Simulation summary

* Y$_{2}$ZrAl$_{6}$ (P6/mmm), same cell size and shape as Sc$_{2}$ZrAl$_{6}$: PBEsol theoretical band gap 0.00 eV
* YZnGa$_{2}$ (P4/mmm): SevenNet-0 (machine-learned potential) volume 19.3 Å³ per atom
* Ti$_{4}$P$_{5}$ (I4/m): r2SCAN energy of formation -1.03 eV per atom
* LaHI2 (R3m): PET-MAD-S 1.6+D3(BJ) (machine-learned potential) (remark: without LO-TO splitting) top optical phonon 839 cm⁻¹
* W$_{3}$Mo$_{3}$Ru$_{2}$ (P-4m2): PET-OMat-S (machine-learned potential) elastic constant C44 87.22 GPa, Poisson's ratio (Hill average) 0.394, longitudinal speed of sound in a polycrystal 4.969 km/s, transverse speed of sound in a polycrystal 2.082 km/s, elastic Debye temperature 280.9 K
* TaNi$_{2}$Cu (Pmmm): r2SCAN volume 12.5 Å³ per atom
* Sc$_{3}$Te$_{2}$Se (P-3m1), under uniaxial strain of -4.5% in the [0001] direction, other dimensions fixed: PBEsol density of states within about 0.2 eV of the Fermi level 0.650 states/eV per atom, energy relative to the unstrained cell 15.48 meV/atom, uniaxial stress, positive in tension -5.047 GPa
* Ca$_{3}$MgO$_{4}$ (Cmmm), uniaxial [001] strain of +1.6%: r²SCAN+D3(BJ) static permittivity 17.9 [measured: Ca3MgO4 (alloy, Fm-3m): static permittivity = 10 (film, 15 nm, capacitance-voltage)]